DFT (PBEsol) run on Ag4TeO4S (P213) finished: harmonic average of the effective mass of holes over crystal directions = 3.714 m_0
r2SCAN+D3(BJ) run on Sr3Bi2O4Te2 (R-3m) finished: CBM effective mass = 0.48 m_0
DFT-LDA run on NaSr3Ta2O9 (P-3m1) finished: N(E) within ~0.4 eV of EF = 0.540 states/eV per atom
PET-OMat-S (machine-learned potential) run on Au3Cu5Co2Fe2 (Cm) finished: lowest ω_opt(Γ) (< 0 if imaginary) = 36.57 1/cm
DFT-LDA run on Pb4SnS3Se2 (I4/mmm), at 2 GPa finished: cell volume per atom = 24.5 Å³/atom
SevenNet-l3i5 (machine-learned potential) run on Ca3TiN3 (Cmcm) finished: ΔHf = -1.08 eV/atom
DFT (PBEsol) run on TaSrSbO6 (P312) (remark: doubtful) finished: harmonic average of the effective mass of holes over crystal directions = 6.023 m_0
HSEsol run on Ta3TiC2Pb2 (P3m1) finished: lowest ω_opt(Γ) (< 0 if imaginary) = 52.81 1/cm
DFT (r2SCAN) run on ordered In0.625Al0.375P0.125Sb0.875 (Pmm2) finished: harmonic average of the effective mass of holes over crystal directions = 0.100 m_0
DFT (r2SCAN) run on AlZn4Hf5 (P4/mmm) finished: cell volume per atom = 17.8 Å³/atom
PET-OMat-S (machine-learned potential) run on CoPSe (cobalt phosphoselenide) (P21/c) finished: ΔHf = -0.47 eV/atom
DFT (PBEsol) run on CsNaBi2Ti4O12 (Amm2), -1% biaxial strain in the (001) plane finished: CBM effective mass = 0.53 m_0
rSCAN run on CdAl2O4 (cadmium aluminate) (P-42m) finished: ΔHf = -2.64 eV/atom [experimental value: CdAl2O4 (Fd-3m): formation enthalpy -1917 kJ/mol (298 K, Kubaschewski's thermochemical tables)]
DFT (r2SCAN) run on CoZrSi (Pnma), +3% biaxial strain in the (100) plane, other dimensions held finished: avg. NN distance rNN = 2.479 Å, shortest Co nearest-neighbour distance = 2.331 Å, largest Co–ligand distance in the first coordination shell = 2.584 Å
DFT (r2SCAN) run on V3BaO8 (C2/m), +1% biaxial strain in the (001) plane finished: largest V–ligand distance in the first coordination shell = 1.912 Å, lattice strain perpendicular to the (001) planes = -0.753 %
PET-OMAD-S (machine-learned potential) run on BiInLiCs (R3m) (remark: without LO-TO splitting) finished: highest-frequency Γ mode without LO–TO splitting = 324 1/cm
hybrid DFT (HSE06) run on Fe2Te3 (iron(III) telluride) (R-3) finished: N(E) within ~0.2 eV of EF = 0.306 states/eV per atom, DOS spin polarization near EF = 33.81 %, largest on-site spin moment = 2.839 Bohr magnetons
N12 run on Cd2CuV (P4/mmm) (remark: not the ground state) finished: incompressibility = 93 GPa
DFT (PBEsol) run on α-ThSi2-type lanthanum disilicide finished: N(E) within ~0.4 eV of EF = 0.534 states/eV per atom
DFT (PBEsol) run on La2Si2O7 (lanthanum disilicate) (C2/m), on the lattice of Gd2Si2O7 finished: avg. NN distance rNN = 1.742 Å, average nearest-neighbor distance at the 6-coordinate La site = 2.339 Å
LDA (VWN) run on TiCoCu (I4mm), at 7.5 GPa finished: N(E) within ~0.2 eV of EF = 0.843 states/eV per atom, average Fermi velocity = 1.942 10⁵ m/s, largest on-site spin moment = 0.000 Bohr magnetons
hybrid DFT (HSE06) run on Cd2PbSTe2 (Imm2) finished: largest Te–ligand distance in the first coordination shell = 3.118 Å
DFT (r2SCAN) run on C8H9N3O2S2 (P-1) finished: calculated E_gap = 2.83 eV
DFT (r2SCAN) run on Al4Au2Pd (R-3m) finished: ρ = 8.080 g/cm^3, avg. NN distance rNN = 2.560 Å, lattice parameter along the a axis = 3.984 Å, lattice parameter c = 27.28 Å, mean radius of the first coordination shell around the aluminum site = 2.665 Å